Computed values

[HSE06@PBE] Si3Ge3N8 (C2): computed smallest direct gap = 4.652 eV
[PBE] tetragonal ordered Sn0.25Si0.75O2 (P-4, #81): volume = 16.7 Å³ per atom
[PBEsol] tetragonal ZnCuO2 (P4mm, #99): mean Fermi velocity = 5.231 10⁵ m/s
[PBE] rhombohedral SrHgF3 (R3c, #161): energy of formation = -2.71 eV per atom
[LDA] hexagonal YCd2 (P6/mmm, #191): density of states within about 0.2 eV of the Fermi level = 0.725 states/eV per atom, mean Fermi velocity = 5.303 10⁵ m/s
[r2SCAN] hexagonal V3Pb (P63/mmc, #194), +0.5% biaxial strain in the (0001) plane: density of states within about 0.2 eV of the Fermi level = 1.141 states/eV per atom, energy relative to the unstrained cell = 0.418 meV/atom, mean in-plane stress, positive in tension = 1.109 GPa
[LDA] rutile vanadium dioxide, +2% uniaxial strain along [100]: density of states within about 0.2 eV of the Fermi level = 0.685 states/eV per atom, spin polarisation near the Fermi level = 41.93 %, largest spin moment on one atom = 0.814 μB
[PBEsol] orthorhombic lithium iron phosphate (LiFePO4) (Pnma, #62), +1% biaxial strain in the (001) plane: lattice constant a = 10.33 Å, lattice constant b = 6.024 Å, lattice constant c = 4.651 Å, density = 3.620 g/cm³, mean distance to the nearest neighbour = 1.699 Å, shortest distance from Li to its first shell of neighbours = 2.088 Å [observed: LiFePO4 (Pnma): a = 10.336, b = 6.007, c = 4.695 Å (powder X-ray diffraction, on the paper's own axes); unstrained LiFePO4 (olivine, Pnma): density 3.6 g/cm³ (theoretical (X-ray) density)]
[PBE] orthorhombic CsSnClI2 (Pmmm, #47), -1.5% uniaxial strain along [010]: longest distance from Cl to its first shell of neighbours = 2.726 Å
[MACE-MPA-0 (machine-learned potential)] orthorhombic InCrO3 (Pna21, #33), +2.4% biaxial strain in the (100) plane: energy relative to the unstrained cell = 11.63 meV/atom, mean in-plane stress, positive in tension = 6.827 GPa
[PBE+D3(BJ)] beta-zirconium nitride iodide: hole mass (harmonic mean over directions) = 0.637 m_e
[MACE-MPA-0 (machine-learned potential)] Sr2RuTiO6 (I4/m): lowest optical phonon at the zone centre (negative if imaginary) = 15.22 cm⁻¹
[r2SCAN] cubic RbKCa2F6 (Fm-3m, #225), +3% uniaxial strain along [001]: mean electron mass = 0.54 electron masses
[MEAM (force field)] L10 CuNi, +3% uniaxial strain along [100]: energy relative to the unstrained cell = 5.381 meV/atom, uniaxial stress, positive in tension = 4.770 GPa
[LDA] monoclinic Li3Co2NiO6 (C2/m, #12), +1.6% biaxial strain in the (001) plane, other dimensions held: density of states within about 0.4 eV of the Fermi level = 0.482 states/eV per atom, spin polarisation near the Fermi level = 32.39 %, largest spin moment on one atom = 0.834 μB
[r²SCAN+D4] Ga2BP3 (Imm2): computed band gap = 1.03 eV
[PBE] CsCl-type cobalt monosilicide, +1.2% biaxial strain in the (111) plane: lowest optical phonon at the zone centre (negative if imaginary) = 237.5 cm⁻¹
[GFN1-xTB (tight binding)] MoS2, sheet, +1.5% biaxial strain in its plane: energy relative to the unstrained cell = 4.648 meV/atom, mean in-plane stress, positive in tension = 1.551 N/m
[SevenNet-0 (machine-learned potential)] ZnSe (P63mc), on the lattice of ZnS: elastic constant C44 = 13.70 GPa, Poisson's ratio (Hill average) = 0.430, longitudinal speed of sound in a polycrystal = 4.621 km/s, transverse speed of sound in a polycrystal = 1.615 km/s, elastic Debye temperature = 200.4 K [observed: unstrained ZnSe (F-43m): longitudinal speed of sound 4.58 km/s, transverse speed of sound 2.46 km/s; unstrained ZnSe (zinc blende, F-43m): Poisson's ratio 0.28; unstrained ZnSe (zincblende, F-43m): Debye temperature 271 K (calorimetric, low-temperature limit)]
[HSE06] trigonal ordered Ge0.25Si0.75 (P3m1, #156): computed smallest direct gap = 1.395 eV
[PBE] monoclinic LaLuSe3 (P21/m, #11) (remark: doubtful): lattice constant a = 6.809 Å, β of the conventional cell = 95.95 °
[PET-OMat-S (machine-learned potential)] hexagonal WSi (P-6m2, #187): volume = 14.9 Å³ per atom
[PET-OMat-S (machine-learned potential)] YAg2B2C (I4/mmm): shear modulus (Hill average) = 26.55 GPa, Young's modulus (Hill average) = 74.52 GPa, elastic constant C11 = 154.1 GPa, elastic constant C12 = 146.6 GPa, elastic constant C13 = 80.45 GPa, elastic constant C33 = 235.0 GPa
[PBE] tetragonal ordered PtIn1.5Ga0.5 (P-4m2, #115), -2% uniaxial strain along [100]: volume = 21.4 Å³ per atom
[r2SCAN] orthorhombic Al3P2As (Imm2, #44) (remark: without LO-TO splitting): top optical phonon = 436 cm⁻¹
[PBE] cubic Ho4Mn7Sn6 (Im-3m, #229): energy of formation = -0.19 eV per atom
[r2SCAN] tetragonal YIn2AlN4 (I4/mmm, #139): mean electron mass = 0.11 electron masses
[PET-MAD-S 1.6 (machine-learned potential)] trigonal In6PAs3Sb2 (P3m1, #156): bulk modulus = 52 GPa
[HSE06@PBE] monoclinic ordered Sn0.5Si0.5O2 (P21, #4), +1.5% uniaxial strain along [001]: computed smallest direct gap = 4.985 eV
[PBEsol] trigonal PbCdSSe (P3m1, #156): energy of formation = -0.42 eV per atom
[PBE] ZrPtSi (F-43m), -1.5% biaxial strain in the (001) plane, other dimensions held (remark: without LO-TO splitting): top optical phonon = 276 cm⁻¹
[PBE] cubic CuAlCr4S8 (F-43m, #216), +1% uniaxial strain along [111]: net moment = 0.86 μB per atom